DFT (PBEsol) predicts that AgIn4 [I4/mmm] has a DOS near EF (about ±0.2 eV) of 0.388 states/eV per atom.

DFT (LDA) predicts that a nanosheet of CrCoCl6 (uniaxially strained by +4% along a shortest lattice vector) has a total magnetic moment per atom of 0.38 μB per atom.

DFT (PBEsol) gives Al3Ga3Pd4La2 [#191] ((10-10) in-plane biaxial strain of -1%) a c of 8.393 Å, a volumetric mass density of 7.701 g cm⁻³, an average nearest-neighbor distance of 2.686 Å, a min. Al–1NN distance of 2.566 Å, a maximum first-shell bond length around aluminum of 2.728 Å and an εzz (z normal to the (10-10) plane) of 0.907 %.

DFT (PBEsol) gives palladium a single-crystal elastic constant C44 of 76.98 GPa, a melting temperature Tm of 1774 K, a ν (Hill average) of 0.381, a longitudinal sound velocity vl (polycrystalline) of 4.761 km s⁻¹, a polycrystalline transverse sound velocity of 2.085 km s⁻¹ and a ΘD (elastic) of 287.2 K. In the lab, it shows a C44 of 71.73 GPa (single crystal, 300 K), a melting point of 1828 K (99.5% commercial purity), a Poisson's ratio of 0.393 (polycrystal, static optical interferometry), a longitudinal speed of sound of 4.68 km/s (polycrystal), a transverse speed of sound of 1900 m/s (fcc) and a Debye temperature of 283 K (calorimetric, low-temperature specific heat).

DFT (r2SCAN) gives Al2ScLaO6 [#44] (uniaxial [001] strain of +1.5%) an average volume per atom of 10.3 Å³ per atom.

HSE06@PBE gives GaIn3Se2S2 [#156] a calculated minimum direct band gap of 1.302 eV.

DFT (r2SCAN) gives GaSrNO2 [#123] (at the lattice parameters of SrFeNO2) a DOS near EF (about ±0.2 eV) of 0.875 states/eV per atom.

rVV10 predicts that Ge2Sc2Te5 [#164] (uniaxial [1-100] strain of +1%) has an a-axis length of 4.264 Å, a c of 17.20 Å, a volumetric mass density of 5.387 g cm⁻³, an average nearest-neighbor distance of 2.958 Å, a min. Ge–1NN distance of 3.016 Å and a maximum first-shell bond length around germanium of 3.054 Å.